First-principles data

When the (111) surface of AuIn2 (Fm-3m) (15.1 Å film) is calculated with GGA-PBEsol, the D(E) averaged from about 0.2 eV below to about 0.2 eV above E<sub>F</sub> is 0.403 states/eV per atom. We ran PET-OMat-S (machine-learned potential) on Fe2CoPd (Pmma) and found that its θ<sub>D</sub> from elastic constants is 349.4 K. When the (100) surface of BiSi<sub>2</sub>TaO<sub>8</sub> (I-4m2) (d<sub>slab</sub> = 10.3 Å) is calculated with HSE06@PBE, the calculated direct gap E<sub>g</sub>,dir is 3.863 eV. We ran GGA-PBEsol on the (100) surface of FeCrAs (P4/nmm) (d<sub>slab</sub> = 7.1 Å) (remark: doubtful) and found that its net magnetization is 0.8 μ_B/atom. When the (001) surface of titanium dioxide(B) (d<sub>slab</sub> = 12.5 Å) is calculated with GGA-PBE, the E<sub>vac</sub> − E<sub>CBM</sub> is 4.4 eV. Experimentally, TiO2 (rutile, P42/mnm) has an electron affinity of 3.9 eV (approximate). We ran PBE+D3(BJ)-ATM+SOC on the (10-10) surface of PtSb2 (P-3m1) (6.9 Å film) and found that its D(E) averaged from about 0.2 eV below to about 0.2 eV above E<sub>F</sub> is 0.684 states/eV per atom. When the (110) surface of elpasolite CoNaRb<sub>2</sub>F<sub>6</sub> (d<sub>slab</sub> = 6.1 Å) is calculated with revPBE (remark: doubtful: the cell isn't fully relaxed), the max. atomic spin moment m<sub>s</sub> is 3.104 Bohr magnetons. We ran HSE06@PBE on a sheet of WMoSe4 (Cm) (1 layer) and found that its calculated energy band gap is 2.0 eV. When Mo0.5W0.5Se2 (monolayer, P63/mmc) is measured, the optical gap is 1.57 eV (monolayer, 300 K, photoluminescence). We ran GGA-PBE on As substituting for Si (site 3 of 3) in Ni<sub>4</sub>CoSi<sub>10</sub> (I4/mmm) (dopant: As, 10%) and found that its D(E) averaged from about 0.4 eV below to about 0.4 eV above E<sub>F</sub> is 0.319 states/eV per atom. We ran HSE06@PBE on the (11-20) surface of Ca3SSe2 (P-6m2) (4.1 Å film) and found that its calculated direct gap E<sub>g</sub>,dir is 3.509 eV. When VHfSe<sub>4</sub> (P2/m) is calculated with PBE+D3(BJ), the a-axis lattice constant is 5.923 Å, the cell parameter along the b axis is 3.537 Å, the lattice parameter c is 6.144 Å, the mass per unit volume is 7.036 g cm⁻³, the mean distance to the closest neighbouring atom is 2.552 Å and the angle between the a and c axes of the conventional cell is 90.11 deg. We ran GGA-PBE on Al substituting for Si in β-Si3N4 (P63/m) (1 in 12) (remark: doubtful: the moment doesn't fit the electron count, so bands are partly filled on this k-mesh) and found that its net magnetic moment of the simulation cell (spin only) is 0.778 Bohr magnetons and its max. atomic spin moment m<sub>s</sub> is 0.203 Bohr magnetons. When the (001) surface of CuCo<sub>2</sub> (P2/m) (d<sub>slab</sub> = 6.1 Å) is calculated with rev-vdW-DF2, the D(E) averaged from about 0.2 eV below to about 0.2 eV above E<sub>F</sub> is 1.042 states/eV per atom, the spin polarization P close to the Fermi level is -69.18 % and the max. atomic spin moment m<sub>s</sub> is 1.688 Bohr magnetons. When the (100) surface of Zr<sub>4</sub>Hf<sub>2</sub>C<sub>3</sub>N<sub>3</sub> (C2/m) (d<sub>slab</sub> = 9.8 Å) is calculated with GGA-PBE, the mean distance to the closest neighbouring atom is 2.199 Å, the slab thickness between the outermost nuclei is 8.127 Å and the smallest interatomic separation is 2.129 Å. When ZrHf<sub>3</sub>Se<sub>6</sub>Te<sub>2</sub> (Pm) is calculated with HSE06, the calculated energy of the lowest unoccupied state relative to the highest occupied state is 0.116 eV. When N substituting for O (next to 1 Ga and 3 In) in InZnGaO<sub>4</sub> (R3m) (1/16 substitution) is calculated with r²SCAN, the a-axis lattice constant is 3.317 Å, the lattice parameter c is 25.80 Å, the average bond length at the dopant site (4 nearest neighbors) is 2.142 Å and the ΔV<sub>atom</sub>/V<sub>atom</sub> is 0.569 %.